DFT results

We ran a calculation of effective masses (r2SCAN on HSE06's structure, without spin-orbit coupling) on BGaLi2S4 (I-4, #82) and found that its energy separation between the CBM and the opposite-spin conduction band edge is 0.00 eV, its interband spacing to the next-higher band at the electron band edge is 0.83 eV, its minimum energy spacing between the highest and second-highest valence bands near the band edge is 0.25 eV, its effective hole mass mh* along the direction of smallest mass is 0.60 m0, its hole effective mass in the heaviest direction is 0.97 m0 and its magnitude of the exchange splitting of the valence band edge is 0.00 eV. We ran r2SCANh on GdNaO48V16Zn6 (P1, #1) and found that its volumetric mass density is 4.04 g cm⁻³ and its energy relative to competing phases is 20 meV/atom. When Ni2MnGa (I4/mmm) is calculated with r²SCAN, the computed band gap is 0.00 eV. In the lab, Ni2MnGa (phase not stated) shows a band gap of 0 eV (metallic, no gap). When In4Se3Te (R3m, #160) is calculated with an optimally tuned hybrid with spin-orbit coupling, the computed band gap is 1.28 eV. We ran HSE on 1T-HfSe2 (P-3m1) and found that its computed band gap is 1.16 eV. When HfSe2 (P-3m1) is measured, the band gap is 1.31 eV (20 K, transmittance and thermoreflectance). We ran r²SCAN on AlGeN2Ti6 (R32, #155) (non-spin-polarized) and found that its formation enthalpy is -1.05 eV atom⁻¹. We ran r²SCAN on Bi3O5Ti10 (C2/m, #12) and found that its average volume per atom is 16.3 Å³/atom. We ran HSE on Bi8La10O27 (P1, #1) and found that its formation enthalpy is -2.50 eV atom⁻¹. We ran r2SCAN+U on Ca8Cr7NbO32 (I222) and found that its bulk modulus B0 is 79 GPa. We ran GGA-PBEsol on a (210)-oriented Mo3Sb surface (Pm-3n, #223) and found that its surface energy γ is 2.08 J m⁻². We ran r²SCAN on NaCl-type OSc and found that its volumetric mass density is 4.61 g cm⁻³, its cohesive energy is 6.55 eV atom⁻¹ and its N(EF) is 0.453 per eV per atom. We ran DD-r2SCANH on AlNaO2 (Cm, #8) and found that its computed band gap is 7.01 eV. When CoNi8 (I4/mmm, #139) is calculated with r²SCAN, the highest magnetic moment on any atom is 2.08 μB, the net magnetization is 0.97 T, the absolute spin polarisation at the Fermi level is 68 % and the ferromagnetic stabilization energy relative to the lowest competing magnetic order is 69 meV per magnetic atom. We ran r²SCAN on the (110) surface of In2O3 (Pnma) and found that its IP is 5.76 eV. Experimentally, In2O3 (Ia-3) has an ionisation energy of 8.15 eV. We ran r²SCAN on Bi5Gd3O12 (I-43m, #217) and found that its computed band gap is 3.17 eV. We ran r2SCAN+rVV10 on CuEuSb (P63/mmc, #194) and found that its average volume per atom is 24.1 Å³/atom. We ran HSE on Mo2O11V2 (R-3m, #166) and found that its computed band gap is 1.76 eV. We ran r²SCAN on a (021)-oriented Al3Co4LuY4 surface (Cmcm, #63) and found that its work function Φ is 3.34 eV. We ran the study of doping limits (r2SCAN+rVV10, against HSE06's band edges) on K27Li4NaSi32 (R3, #146) and found that its p-type Fermi level limit above Ev is 1.25 eV, its n-type doping limit below the CBM is 0.39 eV and its lower of the n-type and p-type doping limits is 0.39 eV. When BiB3O6 (Pca21) is calculated with HSE06 with spin-orbit coupling, the difference between the direct and fundamental band gaps (HSE06+SOC) is 0.05 eV and the SOC-induced band gap narrowing (HSE06) is 1.08 eV. We ran r²SCAN on B6LiNa2Si2 (P-3m1, #164) and found that its average surface energy of the equilibrium crystal shape is 0.64 J m⁻², its surface area fraction of the dominant form on the equilibrium crystal shape is 72 %, its Wulff shape flatness is 4.67, its elongation of the equilibrium crystal habit is 1, its particle sphericity from the Wulff construction is 0.62 and its E_f of a 5 nm nanoparticle is -0.043 eV atom⁻¹. We ran QSGW on La4O4Se3 (Amm2, #38) and found that its minimum direct band gap (QSGW) is 3.24 eV. Experiment gives it an optical gap of 1.9 eV (roughly, at an unstated temperature, by diffuse reflectance). When AlBr6La (Pnna, #52) is calculated with HSE, the computed band gap is 4.92 eV. We ran r²SCAN on NO2SmTi (Pmn21, #31) and found that its modulus of rigidity is 107 GPa and its elastic modulus is 269 GPa.